Simulation summary

According to DFT-PBEsol, Ce substituting for Y in YVO4 (I41/amd) (1 in 6) has a calculated largest E_g near the Fermi energy of 2.937 eV and a calculated electronic gap between occupied and empty levels of 0.000 eV. When undoped YVO4 (I41/amd) is measured, the band gap is 3.5 eV.
At the TASK level, a neutral H interstitial in Ca2NH (Fd-3m) (32-atom cell) shows a calculated largest E_g near the Fermi energy of 3.278 eV and a calculated electronic gap between occupied and empty levels of 0.000 eV.
According to DFT-PBEsol, Gd incorporated on the La sublattice (site 1 of 2) in cubic lanthana (Ia-3, no. 206) (sublattice concentration 1/16) has a calculated largest E_g near the Fermi energy of 3.232 eV and a calculated electronic gap between occupied and empty levels of 3.232 eV. As measured, La2O3 (C-form, Ia-3) has an optical gap of 5.6 eV (film, onset of strong absorption, UV absorption edge).
According to hybrid DFT (HSE06), S incorporated on the O sublattice (3-fold site) in magnesium orthovanadate (R-3m, no. 166) (sublattice concentration 1/32) has a calculated largest E_g near the Fermi energy of 3.515 eV and a calculated electronic gap between occupied and empty levels of 3.515 eV. Experimentally, undoped Mg3V2O8 (Cmce) has an optical gap of 3.85 eV (fundamental absorption boundary, optical absorption).
At the hybrid DFT (HSE06) level, a neutral Se vacancy in Cd3S2Se (P6_3mc, no. 186) (36-atom host supercell) shows a calculated largest E_g near the Fermi energy of 1.855 eV and a calculated electronic gap between occupied and empty levels of 1.855 eV.
At the r²SCAN50 level, Ir substituting for Al in wurtzite AlN (P63mc) (1 in 24) shows a calculated largest E_g near the Fermi energy of 5.279 eV, a calculated electronic gap between occupied and empty levels of 5.279 eV and a M_tot per cell of 2 μ_B. In the lab, undoped AlN (wurtzite, P63mc) shows a band gap of 6.2 eV (300 K, direct).
According to HSE06+D3(BJ), a neutral Ga vacancy (site 1 of 4) in Ga4Al4TeSe7 (P3m1, no. 156) (48-atom host supercell) has a calculated largest E_g near the Fermi energy of 0.878 eV and a calculated electronic gap between occupied and empty levels of 0.000 eV.
According to hybrid DFT (HSE06), Sn incorporated on the In sublattice (site 2 of 2) in In3GaN4 (I-42m, no. 121) (dopant: Sn, 8.33%) has a calculated largest E_g near the Fermi energy of 0.671 eV and a calculated electronic gap between occupied and empty levels of 0.000 eV.
At the hybrid DFT (HSE06) level, Co incorporated on the Li sublattice in LiSc2NbO6 (R3, no. 146) (sublattice concentration 1/4) shows a calculated largest E_g near the Fermi energy of 1.983 eV, a calculated electronic gap between occupied and empty levels of 1.716 eV, a M_tot per cell of 2 μ_B and a largest atomic spin magnetic moment of 1.977 μ_B.
According to rVV10, a neutral S vacancy (site 1 of 5) in Hf4TiS10 (P-3m1, no. 164) (45-atom host supercell) has a calculated largest E_g near the Fermi energy of 0.392 eV and a calculated electronic gap between occupied and empty levels of 0.000 eV.
According to hybrid DFT (HSE06), Ga substituting for Mg in MgZnS2 (P-4m2) (1 in 8) has a calculated largest E_g near the Fermi energy of 2.750 eV, a calculated electronic gap between occupied and empty levels of 0.372 eV, a M_tot per cell of 1 μ_B and a largest atomic spin magnetic moment of 0.311 μ_B.
At the BEEF-vdW level, As incorporated on the P sublattice in Ca3BPO3 (P6_3/mmc, no. 194) (sublattice concentration 1/6) shows a calculated largest E_g near the Fermi energy of 2.629 eV and a calculated electronic gap between occupied and empty levels of 2.629 eV.
According to r²SCAN+D4, MgAg2GaF7 (Imma) has a calculated largest E_g near the Fermi energy of 2.199 eV and a calculated electronic gap between occupied and empty levels of 2.199 eV.
According to hybrid DFT (HSE06), Zn substituting for In (site 3 of 3) in In3GaP4 (I212121) (1 in 12) has a calculated largest E_g near the Fermi energy of 1.646 eV and a calculated electronic gap between occupied and empty levels of 0.000 eV. Experiment gives In0.75Ga0.25P (P63mc) a band gap of 1.6 eV (nanostructure, 10 K, photoluminescence assigned to band-to-band emission).
According to hybrid DFT (HSE06), Ga7AlP8 (Cm, no. 8) has a calculated largest E_g near the Fermi energy of 1.393 eV and a calculated electronic gap between occupied and empty levels of 1.393 eV.
According to hybrid DFT (HSE06), Ba incorporated on the Cs sublattice (5-fold site) in Cs3MnO3 (P1, no. 1) (sublattice concentration 1/12) has a calculated largest E_g near the Fermi energy of 1.982 eV, a calculated electronic gap between occupied and empty levels of 0.600 eV, a M_tot per cell of 1 μ_B and a largest atomic spin magnetic moment of 3.344 μ_B.
According to PBE0, β-As2Te3 (R-3m) (remark: doubtful) has a calculated largest E_g near the Fermi energy of 1.016 eV and a calculated electronic gap between occupied and empty levels of 1.016 eV. In experiments on As2Te3 (amorphous), the optical gap is 0.83 eV (300 K, liquid quenched).
According to hybrid DFT (HSE06), a neutral Al interstitial in In3Al3PAs5 (P1, no. 1) (36-atom host supercell) has a calculated largest E_g near the Fermi energy of 0.721 eV and a calculated electronic gap between occupied and empty levels of 0.000 eV.
According to DFT (LDA), a neutral N vacancy (next to 3 Al and 1 In) in ScInAl2N4 (P3m1, no. 156) (32-atom host supercell) (remark: doubtful) has a calculated largest E_g near the Fermi energy of 1.616 eV.
According to B1WC, S incorporated on the O sublattice (5-fold site) in cesium iodate (Pmn2_1, no. 31) (sublattice concentration 1/18) has a calculated largest E_g near the Fermi energy of 4.182 eV and a calculated electronic gap between occupied and empty levels of 4.182 eV. Experimentally, undoped CsIO3 (R3m) has a band gap of 4.2 eV (powder).
At the DFT-PBEsol level, a neutral As-on-B antisite in B2AsP (P-4m2, no. 115) (32-atom host supercell) shows a calculated largest E_g near the Fermi energy of 0.218 eV and a calculated electronic gap between occupied and empty levels of 0.000 eV.
According to HSE12s, a neutral Ge-on-Si antisite (site 2 of 5) in GeSi5 (P6_3mc, no. 186) (48-atom host supercell) has a calculated largest E_g near the Fermi energy of 0.859 eV and a calculated electronic gap between occupied and empty levels of 0.859 eV.
According to hybrid DFT (HSE06), Ag3AuSe2 (I4132) has a calculated largest E_g near the Fermi energy of 0.850 eV and a calculated electronic gap between occupied and empty levels of 0.850 eV. Measurements on Ag3AuSe2 (I4132) find a band gap of 0.9 eV (powder, diffuse reflectance).
At the r²SCANh level, S incorporated on the I sublattice in InTeI (C2/m, no. 12) (sublattice concentration 1/12) shows a calculated largest E_g near the Fermi energy of 1.106 eV, a calculated electronic gap between occupied and empty levels of 0.867 eV, a M_tot per cell of 1 μ_B and a largest atomic spin magnetic moment of 0.538 μ_B.